Computed values

CoIrPd (Pmmn) by r2SCAN + spin-orbit coupling → magnetocrystalline anisotropy K 4.63 MJ/m³, magnetocrystalline anisotropy (MCA) 1.2 meV per magnetic atom, anisotropy field Ba 19 T, dimensionless magnetic hardness (κ) 3.96, theoretical maximum energy product 74 kJ/m³
Ca3PtAl3 (C2/m) by DFT-r2SCAN → electric field gradient (EFG) Vzz at platinum nuclei -15.0 ×10²¹ V/m², EFG asymmetry parameter η at the Pt site 0.20
LiSrBi (Pnma) by HSE06 + spin-orbit coupling → Sc (undoped, 300 K) 520 μV K⁻¹, Sc (undoped, 600 K) 168 μV K⁻¹, Sc (undoped, 900 K) 80 μV K⁻¹
Ruddlesden–Popper Sr3Ti2O7 (I4/mmm), on the r2SCAN structure by G0W0@HSE06 → theoretical energy band gap 4.01 eV; vs measured: optical gap = 3.22 eV (taken as an indirect gap, at an unstated temperature, by photocurrent spectroscopy)
Sr2Pt4Zn3Si (P-4m2) by DFT-r2SCAN → electric field gradient (EFG) Vzz at silicon nuclei -0.58 ×10²¹ V/m²
C-type dysprosium oxide, temperature: 600 K by DFT-r2SCAN → 3rd-order/2nd-order force ratio in percent for thermal displacements with classical statistics 20, 4ph percentage of the scattering rate of heat-carrying modes 5, off-diagonal contribution to lattice thermal conductivity in percent 14
TiV4Mn5 (P4/mmm) by r2SCAN + spin-orbit coupling → Ti orbital moment for magnetization along the a axis -0.014 μB
Rb2TcI6 (Fm-3m) by r2SCAN + spin-orbit coupling → orbital magnetic moment of technetium with spins along c 0.098 μB, Tc orbital moment for magnetization along the a axis 0.099 μB
ScMnPt2 (I4/mmm) by r2SCAN + spin-orbit coupling → orbital magnetic moment of manganese with spins along c 0.020 μB, orbital magnetic moment of platinum with spins along c 0.042 μB, Mn orbital moment for magnetization along the a axis 0.013 μB, Pt orbital moment for magnetization along the a axis 0.033 μB
Fe5Ni2 (I4/mmm) by r2SCAN + spin-orbit coupling → magnetocrystalline anisotropy K -0.14 MJ/m³, magnetocrystalline anisotropy (MCA) -0.0099 meV per magnetic atom
dithorium oxide phosphate (Cmce), Gd(Th), at the chemical potential limit most favorable to the defect by r2SCAN with HSE06 band edges → defect formation energy with EF halfway between the VBM and CBM 0.29 eV
TlEuOs2O8 (C2/c), 189Os Mössbauer parameters by DFT-r2SCAN → nuclear quadrupole coupling constant of osmium 20.68 mm/s, electric field gradient (EFG) Vzz at osmium nuclei 29.0 ×10²¹ V/m², EFG asymmetry parameter η at the Os site 0.51
SrAuF6 (P-1) by DFT-r2SCAN → Au quadrupolar coupling magnitude 296 MHz, frequency of the uppermost Au NQR line 149 MHz
TiMnNi2Pt2Al2 (P-4m2) by DFT-r2SCAN → electric field gradient (EFG) Vzz at platinum nuclei 4.81 ×10²¹ V/m², EFG asymmetry parameter η at the Pt site 0.49
SbAs (R3m) by vdW-DF-cx → heat of formation -0.01 eV per atom
Li4ScOsO6 (C2) by DFT-r2SCAN → Os quadrupolar coupling magnitude 36.6 MHz, frequency of the uppermost Os NQR line 18.9 MHz
V3Cr2Fe (P4/mmm) by DFT-r2SCAN → spin-wave stiffness 5780 meV Å², micromagnetic exchange constant 33 pJ/m
Ba2LaMg (P4mm) by DFT-r2SCAN → electric field gradient (EFG) Vzz at lanthanum nuclei 9.34 ×10²¹ V/m², EFG asymmetry parameter η at the La site 0.00, La quadrupolar coupling magnitude 46.5 MHz, frequency of the uppermost La NQR line 9.97 MHz, electric field gradient (EFG) Vzz at magnesium nuclei -0.07 ×10²¹ V/m², EFG asymmetry parameter η at the Mg site 0.00
BaHfSi3O9 (P-6c2), Nb(Hf) by r2SCAN with HSE06 band edges → (+1/0) defect level above the top of the valence band 4.32 eV, donor ionization energy (+1/0) 2.16 eV, (0/-1) defect level below the bottom of the conduction band 1.01 eV
SrZnSb2 (Pnma), electrons as charge carriers by r2SCAN + spin-orbit coupling (remark: The undoped crystal's own electrons and holes change the coefficient by 10 μV/K or more up to 10²⁰ per cm³ at 300 K, up to 10²⁰ at 600 K and up to 10²⁰ at 900 K, and the second set's often at heavier doping and lower temperature too. Those values, of which some even have their sign reversed, hang on the overlap, and on giving electrons and holes the same relaxation time. r2SCAN can close a real gap) → highest power factor normalised by the relaxation time at 300 K 30 ×10¹⁰ W/(m K² s), highest power factor normalised by the relaxation time at 600 K 59 ×10¹⁰ W/(m K² s), highest power factor normalised by the relaxation time at 900 K 85 ×10¹⁰ W/(m K² s)
amorphous Ti0.8La0.2O1.9/1L-MoS2 by r2SCAN with hybrid band edges (remark: a learned potential made the glass; this method failed its lab check) → conduction band offset (barrier for electrons) 0.95 eV
Ba4PN (P2/m) by r2SCAN+rVV10 → DOS at the Fermi level 0.30 per eV per atom
CdI2-type silicon disulfide by r2SCAN+rVV10 → rms displacement of Si along c at 298 K 0.109 Å, √⟨u_⊥c²⟩ of Si at 298 K 0.070 Å, rms displacement of S along c at 298 K 0.100 Å, √⟨u_⊥c²⟩ of S at 298 K 0.076 Å
TiSn7O16 (Immm), Mn(Sn), growth environment most conducive to this defect, lattice site 2c (0.5, 0.5, 0) by r2SCAN with HSE06 band edges → defect formation energy with EF halfway between the VBM and CBM 0.54 eV
CoPt6Cu (P4/mmm) by r2SCAN + spin-orbit coupling → Co orbital moment for magnetization along the a axis 0.043 μB, orbital magnetic moment of cobalt with spins along c 0.029 μB
CaTiF6 (Fm-3m) by GW (G0W0@r2SCAN) → theoretical energy band gap 9.36 eV
Bi2PdO4 (P4/ncc), electrons as charge carriers by r2SCAN + spin-orbit coupling (remark: The undoped crystal's own electrons and holes change the coefficient by 10 μV/K or more up to 10¹⁹ per cm³ at 300 K, up to 10²⁰ at 600 K and up to 10²⁰ at 900 K, and the second set's often at heavier doping and lower temperature too. Those values, of which some even have their sign reversed, hang on the gap, and on giving electrons and holes the same relaxation time. r2SCAN usually makes a gap too narrow. HSE06 gives these bands a gap of 1.43 eV) → S (600 K, doping 1e+18 cm⁻³) 8 μV K⁻¹
zinc sulfide (P63mc), electrons as charge carriers by HSE06 + spin-orbit coupling → S (300 K, doping 1e+19 cm⁻³) -117 μV K⁻¹, S (300 K, doping 1e+20 cm⁻³) -28 μV K⁻¹
K3Na2AuP2 (P63/mmc), 197Au Mössbauer parameters by r2SCAN+rVV10 → Au quadrupole splitting -7.17 mm/s, electric field gradient (EFG) Vzz at gold nuclei -67.6 ×10²¹ V/m², EFG asymmetry parameter η at the Au site 0.00
BaLa5 (P4/mmm) by DFT-r2SCAN → atomic volume 42.1 A^3/atom
amorphous As10Sb9Se81 by a learned potential (remark: the network and its density may be an artifact of the potential) → average coordination number 2.207
PdPt2AuO6 (Cmmm), 197Au Mössbauer spectrum by DFT-r2SCAN → Au quadrupole splitting -2.99 mm/s, electric field gradient (EFG) Vzz at gold nuclei -25.9 ×10²¹ V/m², EFG asymmetry parameter η at the Au site 0.75